[MACE-MPA-0 (machine-learned potential)] RuCrTa2 in Fm-3m (remark: without LO-TO splitting): highest-frequency Γ mode without LO–TO splitting = 258 cm^-1
[PBEsol] Cd2PtO4 in Pbam (remark: without LO-TO splitting): highest-frequency Γ mode without LO–TO splitting = 590 cm^-1
[r2SCAN] K2Rb3CsAs2 in P3m1, under 3 GPa pressure (remark: without LO-TO splitting): highest-frequency Γ mode without LO–TO splitting = 164 cm^-1
[MACE-MPA-0 (machine-learned potential)] VLiI3 in P6_3/mmc (remark: not the ground state; without LO-TO splitting): highest-frequency Γ mode without LO–TO splitting = 231 cm^-1
[rVV10] PtN2O2 in R-3m, at 2 GPa (remark: without LO-TO splitting): highest-frequency Γ mode without LO–TO splitting = 2416 cm^-1
[r2SCAN] CrK2O2 in P-3m1 (remark: without LO-TO splitting): highest-frequency Γ mode without LO–TO splitting = 565 cm^-1
[LDA] NaCsCl2 in P4/nmm (remark: without LO-TO splitting): highest-frequency Γ mode without LO–TO splitting = 265 cm^-1
[LDA] B19 PdTi in Pmma, (100) biaxial strain, ε = +2.4% (remark: without LO-TO splitting): highest-frequency Γ mode without LO–TO splitting = 248 cm^-1
[PBEsol] Rb3TeO3F3 in R3, at the lattice parameters of Cs3TeO3F3 (remark: without LO-TO splitting): highest-frequency Γ mode without LO–TO splitting = 722 cm^-1
[PET-MAD-S 1.6 (machine-learned potential)] AlHfC2 in P4/mmm, +2.4% strain along [001], no Poisson relaxation (remark: without LO-TO splitting): highest-frequency Γ mode without LO–TO splitting = 647 cm^-1
[PBEsol] AuCuCs2O4 in Amm2 (remark: without LO-TO splitting): highest-frequency Γ mode without LO–TO splitting = 630 cm^-1
[MACE-MPA-0 (machine-learned potential)] AgPtCu in P4/nmm, on the lattice of CoPtCu (remark: without LO-TO splitting): highest-frequency Γ mode without LO–TO splitting = 296 cm^-1
[PBEsol] MgSc2HfO6 in R-3 (remark: without LO-TO splitting): highest-frequency Γ mode without LO–TO splitting = 651 cm^-1
[SOGGA] Cd4Hg2SeTe5 in P3m1 (remark: without LO-TO splitting): highest-frequency Γ mode without LO–TO splitting = 184 cm^-1
[rVV10] Al2CaS4 in R-3m, strained +3% in shear between [1-100] and [0001] (remark: without LO-TO splitting): highest-frequency Γ mode without LO–TO splitting = 567 cm^-1
[HSE06] PbS in P21/m, at 3 GPa (remark: without LO-TO splitting): highest-frequency Γ mode without LO–TO splitting = 272 cm^-1 [measured: PbS (Fm-3m) at ambient pressure: highest zone-centre phonon 65.04 cm⁻¹ (300 K, zone-centre TO phonon)]